{"formula": "rock-salt cesium fluoride", "sg": "Fm-3m", "observed": "bulk modulus = 25 GPa (295 K, average of room-temperature measurements in Landolt-Börnstein)", "xc": "DFT-PBEsol", "bulk modulus [GPa]": 26}
{"formula": "ZrTaCN", "sg": "P4/mmm", "xc": "DFT-PBEsol", "bulk modulus [GPa]": 303}
{"formula": "CsRbCl₂", "sg": "P4/mmm", "xc": "PET-OMAD-S (machine-learned potential)", "bulk modulus [GPa]": 14}
{"formula": "ZrSiO", "sg": "P4/nmm", "xc": "DFT-PBEsol", "bulk modulus [GPa]": 186}
{"formula": "LaCu₂", "sg": "P6/mmm", "xc": "DFT-PBEsol", "bulk modulus [GPa]": 76}
{"formula": "AlCu", "sg": "P6₃/mmc", "xc": "EAM (force field)", "remark": "doubtful: it relaxed to a cell whose proportions differ from the given one's by over 8%", "bulk modulus [GPa]": 98}
{"formula": "B2 YRh", "xc": "DFT-PBEsol", "bulk modulus [GPa]": 121}
{"formula": "zinc-blende indium arsenide", "observed": "bulk modulus = 57.9 GPa (from measured elastic constants)", "xc": "PET-OMAD-S (machine-learned potential)", "bulk modulus [GPa]": 54}